Simulation summary

Crystal	Symmetry	Case	Theory	Remark	Result	experiment
Li₃AcAsP	C2/m	-	DFT-HSE06	-	P–neighbour distance averaged over the 4 closest atoms 2.595 Å; As–neighbour distance averaged over the 4 closest atoms 2.628 Å	-
ordered W₀.₅Mo₀.₅S₁.₅Se₀.₅	Cm	nanosheet, 5 layers	MACE-MPA-0+D3(BJ) (machine-learned potential)	-	energy of cleavage 0.52 J/m^2	-
potassium metatantalate	Pm-3m	point defect Cr_Ta, 12.5% Cr	DFT-HSE06	-	calculated max. energy gap near E_F 1.909 eV; calculated occupied-unoccupied gap 1.909 eV; net spin magnetic moment per cell 1 μB; largest atomic spin magnetic moment 1.054 μB	undoped KTaO3 (perovskite, Pm-3m): band gap 3.5 eV (approximate)
CaGa₂As₂O₇	R32	point defect F_O (2-fold site), 1 in 21	DFT-HSE06	-	length of lattice vector a 5.189 Å; c-axis lattice parameter 24.13 Å; mean dopant–neighbour distance over the 2 closest atoms 1.962 Å; relative change in volume per atom 1.768 %	-
GaAlO₃	R3c	-	DFT-HSE06	-	calculated energy gap 5.89 eV	GaAlO3 (alloy, R-3c): band gap 6.45 eV (film, XPS energy-loss onset)
CoPt₃Se₈	R-3m	nanosheet, 1 layer	DFT-HSE06	doubtful: it includes the strain energy of another functional's geometry	formation enthalpy -0.40 eV atom⁻¹	-
HfIrRhSn	I-4m2	-	DFT-r2SCAN	doubtful: the average over energy may be far from the value at the Fermi level itself, and can even change the other way	electronic DOS in a window of about ±0.4 eV centered on the Fermi energy 0.431 states/eV per atom	-
tristrontium diphosphide	P-3m1	-	DFT-PBEsol	-	length of lattice vector a 5.084 Å; c-axis lattice parameter 6.577 Å; D_calc 3.663 g/cm3; average nearest-neighbor distance ⟨d_NN⟩ 3.056 Å; closest atom–atom distance 3.005 Å	Sr3P2 (phase not stated): density 2.68 g/cm³